DFT results

TaSbO5 in Pm by LDA -> hole effective mass (harmonic mean over directions) 1.964 m_0, Voigt–Reuss–Hill shear modulus 69.78 GPa, isotropic Young's modulus in the Voigt–Reuss–Hill (VRH) scheme 186.4 GPa, νH 0.336, longitudinal wave velocity of the polycrystalline aggregate 6.487 km s⁻¹, transverse sound velocity vt of the polycrystalline aggregate 3.225 km s⁻¹
YSc2In3N6 in C2/m, (010) in-plane biaxial strain of +1.5% by PW91 -> hole effective mass (harmonic mean over directions) 0.566 m_0
ordered Cd0.25Hg0.25Zn0.5S in P3m1 by r²SCAN -> hole effective mass (harmonic mean over directions) 0.425 m_0, Voigt–Reuss–Hill shear modulus 22.66 GPa, isotropic Young's modulus in the Voigt–Reuss–Hill (VRH) scheme 61.01 GPa, elastic stiffness coefficient c11 93.02 GPa, elastic stiffness coefficient c12 50.50 GPa
BaPbHf2O6 in Amm2 by PBE (remark: doubtful) -> hole effective mass (harmonic mean over directions) 1.664 m_0
ordered Ga0.375Al0.625As in P3m1, (11-20) in-plane biaxial strain of +2.4% by r²SCAN -> hole effective mass (harmonic mean over directions) 0.212 m_0, strain energy 12.81 meV/atom, average in-plane stress (σxx + σyy)/2 (tensile > 0) 3.695 GPa
PdTe2, 2D sheet, strained -1% along both in-plane axes by PBEsol (remark: doubtful) -> hole effective mass (harmonic mean over directions) 0.338 m_0
ordered Mg0.25Zn0.75O in P3m1, (0001) in-plane biaxial strain of +0.8% by PBEsol+D3 -> hole effective mass (harmonic mean over directions) 0.652 m_0, strain energy 0.911 meV/atom, average in-plane stress (σxx + σyy)/2 (tensile > 0) 1.443 GPa
LiScS2 in R3m by optB88-vdW (remark: doubtful) -> hole effective mass (harmonic mean over directions) 1.593 m_0
Sr2ZrTiO6 in P4/mbm by PBE (remark: doubtful) -> hole effective mass (harmonic mean over directions) 1.799 m_0
Ag2Si2O5 in P2 by WC (remark: doubtful) -> hole effective mass (harmonic mean over directions) 3.159 m_0
4H-BaMnO3 in P6_3/mmc, (11-20) in-plane biaxial strain of +1.5% by PBEsol (remark: not the ground state) -> hole effective mass (harmonic mean over directions) 1.945 m_0, max. atomic spin moment ms 2.407 μB, strain energy 4.780 meV/atom, average in-plane stress (σxx + σyy)/2 (tensile > 0) 4.097 GPa; vs measured: BaMnO3 (P63cm): ordered moment 1.31 μB (for Mn, at 1.7 K, by neutron diffraction, on a powder)
Ge6SeTe5 in Cm, (001) in-plane biaxial strain of +1% by PBEsol (remark: doubtful) -> hole effective mass (harmonic mean over directions) 0.153 m_0